Computed values

crystal & space group & case & experimental value & functional & electron affinity [eV] \\
\hline
SnSi$_{3}$ & #63 & (0 0 1) facet, 8.0 Å film, hydrogen-capped & - & LDA & 3.71 \\
PbTe & #225 & (1 1 0) facet, 18.1 Å film & PbTe (Fm-3m): electron affinity = 4.6 eV (photoemission) & HSE06 & 3.83 \\